Relaxed structures from a DFT study of Co on Sc's site in Sc2O3 (Ia-3)

They can include metastable forms and reference structures, such as a clean host or a free molecule. Learned potentials proposed many of the starting structures, and made any amorphous part.

A periodic cell (CoO48Sc31, charge +4), relaxed in DD-RSH-CAM with forces of up to 0.11 eV/Å left:
80
Lattice="0 0 -9.8336 0 9.8336 0 9.8336 0 0" pbc="T T T"
Co 9.669 0.207 -9.828
Sc 2.441 2.783 -9.832
Sc 2.691 7.574 -9.789
O 8.434 8.715 -8.97
O 1.121 8.947 -8.95
O 3.551 1.298 -8.893
O 6.308 3.629 -8.891
O 1.417 6.218 -8.859
O 8.943 1.428 -8.636
O 0.926 3.52 -8.553
O 5.846 6.315 -8.57
O 3.609 3.974 -8.454
O 8.535 5.938 -8.464
O 3.945 8.464 -8.494
O 6.225 0.962 -8.444
Sc 9.811 7.32 -7.75
Sc 4.926 2.489 -7.721
Sc 7.703 0.011 -7.359
Sc 2.128 4.927 -7.351
Sc 7.024 4.934 -7.383
Sc 2.917 0.087 -7.318
Sc 0.033 2.454 -7.023
Sc 4.916 7.356 -7.008
O 1.305 0.862 -6.349
O 8.552 3.956 -6.345
O 3.613 5.872 -6.292
O 8.919 8.443 -6.259
O 6.213 8.9 -6.31
O 3.993 1.386 -6.205
O 5.871 3.542 -6.22
O 0.929 6.328 -6.214
O 8.474 1.284 -5.893
O 1.389 3.595 -5.885
O 6.302 6.215 -5.88
O 3.517 8.559 -5.828
Sc 2.474 2.117 -4.902
Sc 7.371 2.801 -4.927
Sc 0.003 4.883 -4.943
Sc 4.915 4.908 -4.924
Sc 2.461 7.038 -4.876
Sc 7.371 7.718 -4.947
Sc 0.022 9.829 -4.887
Sc 4.924 9.829 -4.884
O 6.326 1.282 -3.967
O 3.534 3.61 -3.987
O 8.441 6.191 -4.012
O 1.383 8.523 -3.724
O 0.967 1.388 -3.624
O 8.876 3.517 -3.645
O 1.272 5.826 -3.556
O 3.96 6.286 -3.636
O 5.879 8.437 -3.638
O 8.546 8.871 -3.56
O 3.626 0.945 -3.5
O 6.202 3.97 -3.54
Sc 9.737 7.258 -2.912
Sc 4.926 2.468 -2.803
Sc 2.797 4.871 -2.487
Sc 7.708 4.89 -2.485
Sc 7.048 9.817 -2.466
Sc 2.161 0.084 -2.426
Sc 4.922 7.344 -2.163
Sc 9.818 2.462 -2.113
O 1.286 3.948 -1.385
O 6.232 5.871 -1.403
O 3.588 8.839 -1.361
O 8.552 0.901 -1.319
O 5.873 1.378 -1.296
O 3.955 3.492 -1.294
O 8.924 6.327 -1.319
O 8.441 3.633 -0.961
O 3.575 6.152 -0.979
O 6.29 8.545 -0.966
O 1.221 1.254 -0.859
O 0.891 8.56 -0.504
Sc 7.361 7.051 -0.05
Sc 4.918 0.016 -0.021
Sc 7.344 2.144 -0.038
Sc 0.015 4.925 -0.035
Sc 4.941 4.884 -0.034

A periodic cell (CoO48Sc31, charge +2, net moment 2 μB), relaxed in DD-RSH-CAM with forces of up to 0.13 eV/Å left:
80
Lattice="0 0 -9.8336 0 9.8336 0 9.8336 0 0" pbc="T T T"
Sc 2.541 2.879 -9.759
O 3.55 1.311 -8.888
O 6.316 3.62 -8.895
O 1.361 6.311 -8.888
O 8.454 8.532 -8.918
O 8.963 1.296 -8.622
O 5.852 6.317 -8.551
O 3.857 8.449 -8.553
O 6.226 0.938 -8.463
O 0.96 3.58 -8.539
O 8.53 5.841 -8.468
O 3.646 4.008 -8.437
O 1.124 9.098 -8.297
Sc 4.95 2.471 -7.725
Sc 9.752 7.299 -7.697
Sc 2.107 4.944 -7.356
Sc 7.019 4.915 -7.372
Sc 7.722 9.815 -7.377
Sc 2.893 0.053 -7.315
Sc 0.022 2.457 -7.046
Sc 4.904 7.362 -7.023
O 1.304 0.908 -6.318
O 8.551 3.965 -6.319
O 3.612 5.87 -6.289
O 6.205 8.884 -6.317
O 3.996 1.397 -6.202
O 5.867 3.536 -6.219
O 0.931 6.289 -6.202
O 8.881 8.438 -6.219
O 8.465 1.289 -5.904
O 1.383 3.608 -5.869
O 6.292 6.211 -5.867
O 3.541 8.547 -5.842
Sc 2.47 2.116 -4.911
Sc 7.369 2.801 -4.945
Sc 0.002 4.906 -4.922
Sc 4.92 4.913 -4.923
Sc 2.464 7.015 -4.9
Sc 7.363 7.719 -4.928
Sc 4.942 9.829 -4.909
Sc 9.82 9.825 -4.924
O 6.317 1.289 -3.974
O 3.539 3.609 -3.976
O 8.461 6.219 -3.969
O 1.375 8.518 -3.917
O 0.948 1.372 -3.608
O 8.874 3.526 -3.639
O 3.968 6.278 -3.624
O 5.868 8.442 -3.63
O 3.631 0.94 -3.54
O 6.214 3.971 -3.548
O 1.283 5.847 -3.507
O 8.54 8.887 -3.543
Sc 4.936 2.461 -2.813
Sc 9.788 7.362 -2.814
Sc 2.812 4.876 -2.484
Sc 7.709 4.92 -2.477
Sc 2.138 9.81 -2.529
Sc 7.022 9.815 -2.468
Sc 9.742 2.474 -2.17
Sc 4.934 7.361 -2.143
O 8.562 0.912 -1.369
O 1.301 3.835 -1.397
O 6.22 5.864 -1.396
O 3.618 8.858 -1.421
O 5.87 1.373 -1.297
O 3.998 3.541 -1.284
O 8.915 6.302 -1.297
O 0.897 8.667 -1.09
O 1.471 1.327 -0.957
O 8.438 3.621 -0.964
O 3.524 6.193 -0.962
O 6.285 8.537 -0.948
Sc 2.537 7.665 -0.08
Sc 4.92 0.005 -0.022
Sc 7.364 2.097 -0.012
Sc 4.954 4.917 -0.009
Sc 9.822 4.904 -0.014
Sc 7.36 7.024 -0.022
Co 9.626 9.8 -0.009

A periodic cell (CoO48Sc31), relaxed in DD-RSH-CAM:
80
Lattice="0 0 -9.8336 0 9.8336 0 9.8336 0 0" pbc="T T T"
Sc 7.414 2.059 -9.824
Sc 2.439 2.797 -9.816
O 8.536 8.589 -8.998
O 3.553 1.301 -8.898
O 6.313 3.615 -8.892
O 1.379 6.24 -8.899
O 8.996 1.295 -8.594
O 6.239 0.936 -8.457
O 0.938 3.555 -8.534
O 8.54 5.891 -8.459
O 5.863 6.314 -8.549
O 3.942 8.458 -8.542
O 1.241 8.996 -8.541
O 3.62 3.973 -8.449
Sc 0.011 7.415 -7.778
Sc 4.931 2.463 -7.729
Sc 2.793 0.019 -7.394
Sc 2.104 4.932 -7.372
Sc 7.028 4.925 -7.384
Sc 7.775 9.822 -7.417
Sc 0.018 2.443 -7.04
Sc 4.907 7.38 -7.031
O 1.299 0.939 -6.28
O 8.545 3.97 -6.315
O 3.62 5.864 -6.298
O 6.216 8.89 -6.319
O 3.972 1.386 -6.215
O 5.863 3.538 -6.215
O 0.942 6.315 -6.219
O 8.896 8.454 -6.243
O 8.458 1.292 -5.893
O 1.386 3.621 -5.862
O 6.295 6.212 -5.868
O 3.52 8.547 -5.867
Sc 4.916 0 -4.919
Sc 2.462 2.105 -4.903
Sc 7.379 2.804 -4.929
Sc 4.916 4.917 -4.92
Sc 9.832 4.917 -4.919
Sc 2.452 7.029 -4.911
Sc 7.368 7.728 -4.935
Sc 0 9.832 -4.918
O 6.313 1.286 -3.971
O 3.538 3.622 -3.971
O 8.444 6.212 -3.977
O 1.375 8.539 -3.944
O 0.935 1.38 -3.596
O 8.888 3.517 -3.62
O 3.968 6.294 -3.623
O 5.858 8.446 -3.624
O 8.531 8.894 -3.557
O 3.616 0.944 -3.52
O 6.21 3.969 -3.541
O 1.285 5.865 -3.523
Sc 4.926 2.452 -2.807
Sc 9.811 7.391 -2.799
Sc 2.801 4.907 -2.455
Sc 7.727 4.901 -2.467
Sc 2.057 0.013 -2.423
Sc 7.037 9.812 -2.443
Sc 9.82 2.42 -2.062
Sc 4.901 7.37 -2.108
O 1.291 3.942 -1.378
O 6.21 5.859 -1.39
O 3.592 8.897 -1.382
O 8.59 0.838 -1.298
O 5.89 1.375 -1.295
O 3.968 3.521 -1.289
O 8.894 6.277 -1.305
O 0.838 8.539 -1.246
O 8.452 3.594 -0.94
O 3.517 6.217 -0.946
O 6.278 8.531 -0.94
O 1.293 1.242 -0.84
Sc 4.915 -0.001 -0.003
Sc 4.917 4.917 -0.001
Sc 9.831 4.916 -0.001
Sc 7.392 7.034 -0.023
Sc 2.418 7.776 -0.013
Co 9.831 9.832 -0.003

A periodic cell (CoO48Sc31, charge -1, net moment 3 μB), relaxed in DD-RSH-CAM with forces of up to 0.17 eV/Å left:
80
Lattice="0 0 -9.8336 0 9.8336 0 9.8336 0 0" pbc="T T T"
Sc 7.404 2.084 -9.832
Sc 7.39 7.036 -9.828
O 3.536 1.296 -8.891
O 6.294 3.62 -8.893
O 1.381 6.205 -8.899
O 8.417 8.514 -8.858
O 6.202 0.936 -8.455
O 8.854 1.414 -8.516
O 0.944 3.537 -8.541
O 3.623 3.974 -8.452
O 8.536 5.843 -8.456
O 5.858 6.297 -8.54
O 3.989 8.454 -8.54
O 1.319 8.853 -8.421
Sc 9.832 7.404 -7.752
Sc 4.918 2.453 -7.733
Sc 2.099 4.918 -7.382
Sc 7.024 4.912 -7.385
Sc 2.795 9.825 -7.392
Sc 7.747 9.832 -7.406
Sc 9.822 2.446 -7.04
Sc 4.92 7.381 -7.027
O 1.294 0.946 -6.299
O 8.535 3.975 -6.297
O 3.622 5.858 -6.303
O 6.211 8.89 -6.3
O 3.972 1.385 -6.211
O 5.858 3.533 -6.212
O 0.941 6.297 -6.215
O 8.896 8.452 -6.206
O 1.383 3.624 -5.861
O 6.3 6.209 -5.861
O 3.536 8.537 -5.862
O 8.454 1.294 -5.847
Sc -0.001 0 -4.918
Sc 4.916 0.001 -4.92
Sc 2.452 2.102 -4.916
Sc 7.38 2.807 -4.915
Sc 4.916 4.917 -4.92
Sc 9.833 4.916 -4.919
Sc 2.451 7.025 -4.924
Sc 7.378 7.733 -4.921
O 6.295 1.296 -3.977
O 3.533 3.624 -3.977
O 8.447 6.209 -3.978
O 1.379 8.537 -3.991
O 0.935 1.382 -3.632
O 8.889 3.535 -3.624
O 3.974 6.299 -3.626
O 5.857 8.449 -3.627
O 3.62 0.943 -3.539
O 6.209 3.975 -3.536
O 1.296 5.86 -3.541
O 8.537 8.888 -3.539
Sc 4.912 2.451 -2.811
Sc 0.007 7.388 -2.799
Sc 2.805 4.92 -2.454
Sc 7.733 4.915 -2.456
Sc 2.083 0.003 -2.433
Sc 7.036 0.009 -2.446
Sc 9.832 2.43 -2.087
Sc 4.915 7.38 -2.104
O 8.512 0.98 -1.418
O 1.294 3.99 -1.381
O 6.208 5.858 -1.388
O 3.628 8.896 -1.386
O 5.842 1.379 -1.297
O 3.973 3.537 -1.299
O 8.888 6.296 -1.298
O 0.979 8.418 -1.323
O 1.414 1.318 -0.981
O 8.45 3.628 -0.939
O 3.536 6.212 -0.947
O 6.295 8.537 -0.947
Co 9.832 -0.001 -0.003
Sc 2.441 2.796 -0.011
Sc 4.916 4.917 -0.002
Sc 9.831 4.916 -0.002
Sc 2.428 7.748 -0.006
Sc 4.915 9.832 -0.003

A periodic cell (CoO48Sc31, charge -2, net moment 2 μB), relaxed in DD-RSH-CAM with forces of up to 0.13 eV/Å left:
80
Lattice="0 0 -9.8336 0 9.8336 0 9.8336 0 0" pbc="T T T"
Co 0.003 0.006 -9.829
Sc 7.389 7.034 -9.814
Sc 2.424 7.739 -9.821
O 3.527 1.296 -8.889
O 6.284 3.618 -8.9
O 1.375 6.183 -8.901
O 8.327 8.465 -8.764
O 6.181 0.935 -8.463
O 8.763 1.503 -8.467
O 0.947 3.526 -8.542
O 3.624 3.975 -8.452
O 8.53 5.81 -8.46
O 5.853 6.286 -8.532
O 4.019 8.459 -8.533
O 1.368 8.764 -8.332
Sc 4.914 2.449 -7.739
Sc 9.816 7.407 -7.745
Sc 7.737 0.018 -7.41
Sc 2.093 4.911 -7.387
Sc 7.018 4.898 -7.389
Sc 2.797 9.815 -7.392
Sc 9.81 2.445 -7.039
Sc 4.93 7.385 -7.021
O 1.293 0.949 -6.307
O 8.53 3.98 -6.286
O 3.624 5.855 -6.308
O 6.212 8.895 -6.29
O 3.975 1.387 -6.21
O 5.854 3.53 -6.209
O 0.937 6.286 -6.218
O 8.897 8.459 -6.188
O 1.384 3.624 -5.858
O 6.303 6.208 -5.86
O 3.546 8.531 -5.857
O 8.46 1.301 -5.813
Sc 4.916 0.001 -4.92
Sc 2.45 2.095 -4.92
Sc 7.383 2.812 -4.905
Sc 0 4.916 -4.919
Sc 4.915 4.917 -4.92
Sc 2.448 7.018 -4.935
Sc 7.382 7.74 -4.917
Sc -0.001 9.832 -4.917
O 6.285 1.302 -3.981
O 3.53 3.626 -3.978
O 8.446 6.208 -3.982
O 1.374 8.53 -4.026
O 0.933 1.376 -3.651
O 8.893 3.546 -3.622
O 1.301 5.854 -3.551
O 3.977 6.303 -3.627
O 5.854 8.447 -3.629
O 3.618 0.937 -3.549
O 6.208 3.978 -3.531
O 8.537 8.885 -3.53
Sc 4.9 2.446 -2.817
Sc 0.019 7.389 -2.801
Sc 2.811 4.933 -2.451
Sc 7.74 4.922 -2.452
Sc 7.034 0.019 -2.446
Sc 2.091 9.815 -2.429
Sc 0.015 2.426 -2.095
Sc 4.919 7.384 -2.097
O 8.462 1.07 -1.507
O 1.3 4.023 -1.377
O 6.208 5.856 -1.389
O 1.071 8.326 -1.373
O 3.648 8.898 -1.378
O 5.811 1.374 -1.303
O 3.979 3.549 -1.305
O 8.885 6.308 -1.297
O 1.503 1.367 -1.073
O 8.456 3.649 -0.938
O 3.546 6.213 -0.941
O 6.306 8.538 -0.949
Sc 7.409 2.093 -0.018
Sc 2.44 2.797 -0.025
Sc 4.916 4.918 -0.002
Sc 9.831 4.917 -0.002
Sc 4.915 9.832 -0.003

A periodic cell (CoO48Sc31, charge +4, net moment 4 μB), relaxed in DD-RSH-CAM with forces of up to 0.20 eV/Å left:
80
Lattice="0 0 -9.8336 0 9.8336 0 9.8336 0 0" pbc="T T T"
Sc 2.446 2.79 -9.799
Sc 0.006 4.929 -9.822
Sc 4.88 4.917 -9.824
Sc 4.919 9.827 -9.813
Sc 7.31 2.171 -9.73
O 3.528 1.277 -8.899
O 1.401 6.216 -8.888
O 6.312 3.644 -8.77
O 8.335 8.496 -8.847
O 8.933 1.157 -8.734
O 5.857 6.312 -8.58
O 3.951 8.447 -8.552
O 0.904 3.531 -8.539
O 3.606 3.964 -8.451
O 8.552 6.001 -8.464
O 1.268 8.933 -8.476
O 6.2 0.961 -8.424
Sc 4.841 2.408 -7.785
Sc 0.089 7.394 -7.693
Sc 2.789 0.015 -7.38
Sc 2.115 4.907 -7.372
Sc 7.123 5.056 -7.446
Sc 7.675 0.009 -7.294
Sc 0.034 2.445 -7.035
Sc 4.89 7.373 -7.049
O 1.304 0.956 -6.291
O 8.459 3.96 -6.311
O 3.616 5.862 -6.276
O 6.194 8.855 -6.285
O 3.987 1.437 -6.201
O 0.934 6.313 -6.223
O 8.88 8.447 -6.224
O 5.775 3.33 -6.124
O 8.468 1.299 -5.907
O 1.345 3.621 -5.875
O 6.298 6.135 -5.887
O 3.501 8.564 -5.888
Sc 2.376 7.093 -4.985
Sc 0.007 0.008 -4.914
Sc 4.887 0.003 -4.929
Sc 2.453 2.141 -4.912
Sc 0.001 4.927 -4.922
Sc 4.914 4.921 -4.921
Sc 7.377 7.691 -4.928
Sc 7.464 2.757 -4.843
O 6.299 1.269 -3.982
O 8.48 6.219 -3.971
O 3.544 3.714 -3.95
O 1.357 8.556 -3.944
O 4.058 6.507 -3.707
O 0.95 1.402 -3.62
O 8.926 3.544 -3.62
O 6.224 3.963 -3.571
O 5.804 8.386 -3.631
O 3.628 0.985 -3.528
O 1.376 5.889 -3.541
O 8.514 8.909 -3.525
Sc 4.937 2.47 -2.795
Sc 9.817 7.394 -2.788
Sc 2.119 0.033 -2.467
Sc 7.73 4.9 -2.479
Sc 6.951 9.782 -2.523
Sc 2.728 4.833 -2.38
Sc 0.059 2.501 -2.132
Sc 4.923 7.426 -2.015
O 8.706 0.72 -1.558
O 1.281 3.967 -1.359
O 6.19 5.827 -1.395
O 3.615 8.91 -1.364
O 5.991 1.399 -1.275
O 3.965 3.499 -1.265
O 8.888 6.254 -1.306
O 0.862 8.552 -1.217
O 3.51 6.203 -1.03
O 1.371 1.304 -0.921
O 8.457 3.527 -0.94
O 6.298 8.54 -0.947
Sc 7.318 6.972 -0.107
Co 0.209 0.051 -0.001
Sc 2.451 7.741 -0.007

A periodic cell (CoO48Sc31, net moment 2 μB), relaxed in DD-RSH-CAM:
80
Lattice="0 0 -9.8336 0 9.8336 0 9.8336 0 0" pbc="T T T"
Sc 7.411 2.064 -9.825
Sc 7.37 7.018 -9.831
O 3.555 1.302 -8.895
O 6.315 3.61 -8.895
O 1.371 6.245 -8.893
O 8.404 8.493 -8.867
O 8.991 1.271 -8.597
O 6.236 0.937 -8.456
O 0.943 3.546 -8.542
O 8.535 5.84 -8.457
O 5.848 6.298 -8.54
O 3.931 8.456 -8.542
O 1.214 8.983 -8.542
O 3.628 3.982 -8.447
Sc 9.803 7.385 -7.759
Sc 4.93 2.462 -7.734
Sc 2.797 0.024 -7.392
Sc 2.102 4.931 -7.375
Sc 7.021 4.911 -7.379
Sc 7.746 9.793 -7.398
Sc 0.024 2.442 -7.039
Sc 4.904 7.376 -7.026
O 1.302 0.939 -6.293
O 8.545 3.964 -6.31
O 3.617 5.866 -6.296
O 6.206 8.885 -6.303
O 3.972 1.381 -6.221
O 5.861 3.533 -6.213
O 0.937 6.306 -6.216
O 8.897 8.443 -6.206
O 8.46 1.293 -5.897
O 1.384 3.619 -5.868
O 6.294 6.209 -5.862
O 3.516 8.548 -5.867
Sc -0.001 -0.001 -4.919
Sc 4.916 0 -4.919
Sc 2.464 2.11 -4.915
Sc 7.386 2.803 -4.928
Sc -0.001 4.916 -4.919
Sc 4.916 4.917 -4.919
Sc 2.446 7.03 -4.91
Sc 7.367 7.723 -4.923
O 6.315 1.286 -3.971
O 3.538 3.624 -3.976
O 8.447 6.214 -3.971
O 1.371 8.54 -3.942
O 0.934 1.39 -3.633
O 8.894 3.527 -3.623
O 3.97 6.3 -3.625
O 5.859 8.452 -3.618
O 3.625 0.948 -3.536
O 6.214 3.966 -3.543
O 1.286 5.87 -3.529
O 8.529 8.895 -3.546
Sc 4.926 2.457 -2.812
Sc 9.807 7.391 -2.8
Sc 2.809 4.921 -2.46
Sc 7.728 4.902 -2.464
Sc 2.086 0.041 -2.441
Sc 7.034 9.808 -2.447
Sc 0.028 2.448 -2.08
Sc 4.902 7.371 -2.105
O 1.296 3.993 -1.38
O 6.202 5.85 -1.392
O 3.594 8.896 -1.383
O 8.617 0.85 -1.296
O 5.901 1.377 -1.296
O 3.983 3.536 -1.298
O 8.889 6.286 -1.297
O 0.841 8.562 -1.242
O 1.427 1.34 -0.972
O 8.46 3.588 -0.946
O 3.516 6.223 -0.944
O 6.277 8.531 -0.943
Sc 4.915 0 -0.003
Co 9.833 -0.001 -0.003
Sc 2.461 2.814 -0.008
Sc 4.916 4.917 -0.002
Sc 9.832 4.916 -0.002
Sc 2.421 7.769 -0.012

A periodic cell (CoO48Sc31, net moment 4 μB), relaxed in DD-RSH-CAM with forces of up to 0.14 eV/Å left:
80
Lattice="0 0 -9.8336 0 9.8336 0 9.8336 0 0" pbc="T T T"
Sc 7.392 2.084 -9.831
Sc 2.448 2.801 -9.83
O 3.544 1.296 -8.894
O 6.306 3.618 -8.894
O 1.381 6.225 -8.898
O 8.486 8.56 -8.938
O 8.959 1.313 -8.588
O 6.229 0.937 -8.456
O 0.941 3.542 -8.54
O 3.621 3.972 -8.451
O 8.539 5.871 -8.456
O 5.859 6.306 -8.544
O 3.957 8.454 -8.542
O 1.265 8.935 -8.495
Sc 0.005 7.392 -7.752
Sc 4.925 2.46 -7.73
Sc 2.796 0.008 -7.387
Sc 2.104 4.924 -7.377
Sc 7.026 4.92 -7.383
Sc 7.747 9.814 -7.398
Sc 0.012 2.448 -7.041
Sc 4.908 7.376 -7.027
O 1.295 0.941 -6.293
O 8.544 3.969 -6.31
O 3.618 5.861 -6.298
O 6.212 8.888 -6.31
O 3.972 1.384 -6.215
O 5.861 3.536 -6.215
O 0.942 6.307 -6.215
O 8.896 8.45 -6.223
O 8.455 1.291 -5.888
O 1.382 3.619 -5.865
O 6.297 6.212 -5.864
O 3.525 8.545 -5.863
Sc 0 -0.001 -4.918
Sc 4.916 0 -4.919
Sc 2.458 2.106 -4.912
Sc 7.378 2.805 -4.928
Sc 4.917 4.917 -4.92
Sc 9.832 4.916 -4.919
Sc 2.454 7.028 -4.912
Sc 7.373 7.727 -4.925
O 6.308 1.289 -3.976
O 3.536 3.621 -3.974
O 8.449 6.213 -3.974
O 1.378 8.54 -3.949
O 0.935 1.385 -3.615
O 8.888 3.526 -3.624
O 3.97 6.296 -3.623
O 5.859 8.45 -3.624
O 3.619 0.945 -3.528
O 6.212 3.971 -3.54
O 1.287 5.865 -3.528
O 8.534 8.893 -3.546
Sc 4.924 2.456 -2.81
Sc 9.817 7.387 -2.8
Sc 2.804 4.911 -2.457
Sc 7.727 4.909 -2.462
Sc 7.033 9.825 -2.451
Sc 2.084 0.02 -2.442
Sc 9.826 2.441 -2.086
Sc 4.907 7.373 -2.109
O 1.291 3.963 -1.381
O 6.209 5.86 -1.389
O 3.602 8.895 -1.384
O 8.565 0.898 -1.344
O 5.875 1.379 -1.294
O 3.972 3.528 -1.294
O 8.892 6.291 -1.299
O 0.874 8.519 -1.251
O 1.343 1.272 -0.901
O 8.45 3.608 -0.941
O 3.525 6.215 -0.946
O 6.287 8.536 -0.943
Sc 4.915 -0.001 -0.003
Sc 4.917 4.917 -0.002
Sc 9.831 4.916 -0.001
Sc 7.384 7.029 -0.009
Sc 2.44 7.75 -0.006
Co 9.832 9.833 -0.003

A periodic cell (CoO48Sc31, charge +1, net moment 3 μB), relaxed in DD-RSH-CAM with forces of up to 0.13 eV/Å left:
80
Lattice="0 0 -9.8336 0 9.8336 0 9.8336 0 0" pbc="T T T"
Sc 4.915 0.014 -9.832
Co 9.784 0.064 -9.771
Sc 2.453 2.788 -9.812
Sc 2.519 7.708 -9.756
O 8.524 8.612 -8.967
O 3.537 1.292 -8.896
O 6.304 3.624 -8.891
O 1.391 6.216 -8.891
O 8.92 1.375 -8.555
O 6.215 0.943 -8.459
O 0.945 3.541 -8.546
O 3.615 3.967 -8.462
O 8.543 5.899 -8.472
O 5.867 6.311 -8.548
O 3.98 8.453 -8.528
O 1.288 8.925 -8.484
Sc 4.921 2.469 -7.729
Sc 0.022 7.402 -7.743
Sc 2.797 0.012 -7.377
Sc 7.745 0.01 -7.389
Sc 2.112 4.924 -7.376
Sc 7.032 4.928 -7.388
Sc 0.011 2.456 -7.037
Sc 4.922 7.375 -7.018
O 1.298 0.944 -6.29
O 8.546 3.969 -6.319
O 3.623 5.866 -6.298
O 6.219 8.9 -6.311
O 3.975 1.392 -6.217
O 5.864 3.543 -6.217
O 0.946 6.318 -6.212
O 8.897 8.464 -6.23
O 8.457 1.293 -5.873
O 1.39 3.626 -5.877
O 6.297 6.217 -5.87
O 3.521 8.549 -5.85
Sc 4.935 0.005 -4.937
Sc 9.828 0.018 -4.92
Sc 2.469 2.136 -4.944
Sc 7.376 2.81 -4.93
Sc 0.006 4.897 -4.94
Sc 4.919 4.921 -4.922
Sc 2.471 7.019 -4.909
Sc 7.356 7.735 -4.937
O 6.311 1.295 -3.973
O 3.544 3.626 -3.977
O 8.437 6.196 -3.999
O 1.392 8.549 -3.865
O 0.966 1.407 -3.619
O 8.889 3.517 -3.626
O 3.966 6.292 -3.615
O 5.849 8.456 -3.625
O 8.532 8.886 -3.564
O 3.64 0.966 -3.539
O 6.219 3.98 -3.538
O 1.285 5.843 -3.546
Sc 9.777 7.319 -2.902
Sc 4.942 2.48 -2.812
Sc 2.18 0.09 -2.537
Sc 2.805 4.896 -2.459
Sc 7.723 4.9 -2.471
Sc 7.025 9.826 -2.452
Sc 9.801 2.431 -2.094
Sc 4.904 7.365 -2.111
O 1.296 3.905 -1.381
O 6.231 5.871 -1.387
O 3.522 8.873 -1.373
O 8.54 0.911 -1.338
O 5.856 1.378 -1.299
O 3.966 3.52 -1.294
O 8.931 6.329 -1.306
O 0.73 8.312 -1.166
O 1.299 1.129 -0.894
O 8.445 3.629 -0.946
O 3.54 6.203 -0.934
O 6.261 8.541 -0.944
Sc 7.373 2.097 -0.002
Sc 0.004 4.91 -0.003
Sc 4.926 4.91 -0.004
Sc 7.379 7.047 -0.019

A periodic cell (CoO48Sc31, charge +4, net moment 4 μB), relaxed in HSE06:
80
Lattice="0 0 -9.8336 0 9.8336 0 9.8336 0 0" pbc="T T T"
Sc 7.311 2.15 -9.766
Sc 2.447 2.798 -9.802
Sc 0.005 4.93 -9.826
Sc 4.912 9.828 -9.814
O 3.525 1.282 -8.898
O 1.399 6.211 -8.89
O 8.949 1.146 -8.753
O 6.322 3.643 -8.812
O 8.36 8.528 -8.846
O 5.852 6.316 -8.579
O 3.959 8.443 -8.553
O 0.892 3.519 -8.542
O 3.609 3.978 -8.452
O 1.278 8.935 -8.47
O 6.209 0.955 -8.427
O 8.548 5.992 -8.45
Sc 4.868 2.432 -7.799
Sc 0.074 7.404 -7.696
Sc 2.794 0.019 -7.391
Sc 2.111 4.915 -7.371
Sc 7.103 5.03 -7.443
Sc 7.669 9.822 -7.293
Sc 0.038 2.451 -7.025
Sc 4.891 7.37 -7.045
O 1.314 0.958 -6.295
O 8.467 3.959 -6.32
O 3.617 5.867 -6.285
O 6.191 8.855 -6.286
O 4.02 1.475 -6.189
O 0.927 6.316 -6.219
O 8.88 8.44 -6.2
O 5.779 3.348 -6.139
O 8.465 1.295 -5.916
O 1.344 3.625 -5.869
O 6.305 6.132 -5.882
O 3.498 8.582 -5.887
Sc 2.387 7.094 -4.981
Sc 0.011 0.011 -4.915
Sc 4.886 0.002 -4.921
Sc 2.451 2.148 -4.902
Sc 7.441 2.754 -4.852
Sc 4.911 4.917 -4.919
Sc 9.827 4.93 -4.921
Sc 7.375 7.678 -4.928
O 6.306 1.249 -3.977
O 3.526 3.712 -3.951
O 8.472 6.217 -3.965
O 1.361 8.559 -3.948
O 4.046 6.489 -3.695
O 0.949 1.408 -3.627
O 8.921 3.538 -3.626
O 6.217 3.963 -3.558
O 5.787 8.358 -3.645
O 3.63 0.983 -3.524
O 1.364 5.885 -3.534
O 8.514 8.915 -3.505
Sc 4.934 2.474 -2.799
Sc 9.824 7.388 -2.786
Sc 2.116 0.025 -2.472
Sc 7.725 4.897 -2.47
Sc 6.957 9.784 -2.496
Sc 2.738 4.852 -2.385
Sc 0.052 2.495 -2.129
Sc 4.911 7.408 -2.018
O 8.683 0.748 -1.531
O 1.281 3.975 -1.368
O 6.191 5.836 -1.395
O 3.613 8.909 -1.368
O 5.968 1.401 -1.28
O 3.968 3.496 -1.268
O 8.89 6.264 -1.299
O 0.878 8.522 -1.226
O 3.508 6.201 -1.005
O 1.384 1.297 -0.934
O 8.45 3.534 -0.939
O 6.294 8.545 -0.943
Sc 7.33 6.998 -0.089
Co 0.221 0.026 -0.012
Sc 4.89 4.917 0
Sc 2.454 7.735 -0.001
